Computed values

compound  space group  functional  result  experiment
pyroxmangite (MnSiO3)  -  r2SCAN+U, quasi-harmonic to first order  mean linear thermal expansivity α (r2SCAN+U, T = 300 K) 6.7 ppm/°C; mean α_L (r²SCAN+U, 300–1000 K) 7.9 ppm/°C; average Grüneisen parameter at 300 K (r2SCAN+U) 0.77; r2SCAN+U thermal pressure coefficient at 300 K 1.87 MPa/K  -
PtTiO4  Cmmm  r2SCAN+U, quasi-harmonic to first order  mean linear thermal expansivity α (r2SCAN+U, T = 300 K) 4.8 ppm/°C; mean α_L (r²SCAN+U, 300–1000 K) 6.2 ppm/°C; average Grüneisen parameter at 300 K (r2SCAN+U) 1.26; r2SCAN+U thermal pressure coefficient at 300 K 3.51 MPa/K  -
GaTiSbO6  P42nm  r2SCAN+U, quasi-harmonic to first order  mean linear thermal expansivity α (r2SCAN+U, T = 300 K) 5.4 ppm/°C; mean α_L (r²SCAN+U, 300–1000 K) 6.8 ppm/°C; average Grüneisen parameter at 300 K (r2SCAN+U) 1.21; r2SCAN+U thermal pressure coefficient at 300 K 3.40 MPa/K  -
AlTi(BO3)2  R-3  r2SCAN+U, quasi-harmonic to first order  mean linear thermal expansivity α (r2SCAN+U, T = 300 K) 5.5 ppm/°C; mean α_L (r²SCAN+U, 300–1000 K) 7.1 ppm/°C; average Grüneisen parameter at 300 K (r2SCAN+U) 1.15; r2SCAN+U thermal pressure coefficient at 300 K 3.21 MPa/K  -
Mo2Si2O7  C2/m  r2SCAN+U, quasi-harmonic to first order  mean linear thermal expansivity α (r2SCAN+U, T = 300 K) 1.8 ppm/°C; mean α_L (r²SCAN+U, 300–1000 K) 3.0 ppm/°C; average Grüneisen parameter at 300 K (r2SCAN+U) 0.39; r2SCAN+U thermal pressure coefficient at 300 K 0.92 MPa/K  -
Y2Mo2O7  I41/a  r2SCAN+U, quasi-harmonic to first order  mean linear thermal expansivity α (r2SCAN+U, T = 300 K) 9.6 ppm/°C; mean α_L (r²SCAN+U, 300–1000 K) 10.8 ppm/°C; average Grüneisen parameter at 300 K (r2SCAN+U) 2.11; r2SCAN+U thermal pressure coefficient at 300 K 5.50 MPa/K  -
MgFeTi4O10  Amm2  r2SCAN+U, quasi-harmonic to first order  mean linear thermal expansivity α (r2SCAN+U, T = 300 K) 6.2 ppm/°C; mean α_L (r²SCAN+U, 300–1000 K) 7.7 ppm/°C; average Grüneisen parameter at 300 K (r2SCAN+U) 1.21; r2SCAN+U thermal pressure coefficient at 300 K 3.23 MPa/K  -
BaMoO3  P4/mmm  r2SCAN+U, quasi-harmonic to first order  mean linear thermal expansivity α (r2SCAN+U, T = 300 K) 7.5 ppm/°C; mean α_L (r²SCAN+U, 300–1000 K) 8.7 ppm/°C; average Grüneisen parameter at 300 K (r2SCAN+U) 1.53; r2SCAN+U thermal pressure coefficient at 300 K 3.80 MPa/K  BaMoO3 (Pm-3m): linear thermal expansion coefficient 9.47 10⁻⁶/K (298 to 873 K)
Zn3FeB6O13  Cm  r2SCAN+U, quasi-harmonic to first order  mean linear thermal expansivity α (r2SCAN+U, T = 300 K) 3.3 ppm/°C; mean α_L (r²SCAN+U, 300–1000 K) 5.3 ppm/°C; average Grüneisen parameter at 300 K (r2SCAN+U) 0.74; r2SCAN+U thermal pressure coefficient at 300 K 1.88 MPa/K  -
Sr6Ni5O15  R32  r2SCAN+U, quasi-harmonic to first order  mean linear thermal expansivity α (r2SCAN+U, T = 300 K) 11.7 ppm/°C; mean α_L (r²SCAN+U, 300–1000 K) 13.1 ppm/°C; average Grüneisen parameter at 300 K (r2SCAN+U) 1.51; r2SCAN+U thermal pressure coefficient at 300 K 3.93 MPa/K; thermal expansion coefficient along the a axis at 300 K (r2SCAN+U) 13.0 ppm/°C; r2SCAN+U linear CTE along b at 300 K 13.0 ppm/°C  -
Li3CrF6  R3  r2SCAN+U, quasi-harmonic to first order  mean linear thermal expansivity α (r2SCAN+U, T = 300 K) 28.0 ppm/°C; average Grüneisen parameter at 300 K (r2SCAN+U) 1.50; r2SCAN+U thermal pressure coefficient at 300 K 5.10 MPa/K  -
BaSrTh2V4O12  Pm  r2SCAN+U, quasi-harmonic to first order  mean linear thermal expansivity α (r2SCAN+U, T = 300 K) 6.8 ppm/°C; mean α_L (r²SCAN+U, 300–1000 K) 8.1 ppm/°C; average Grüneisen parameter at 300 K (r2SCAN+U) 1.24; r2SCAN+U thermal pressure coefficient at 300 K 3.33 MPa/K  -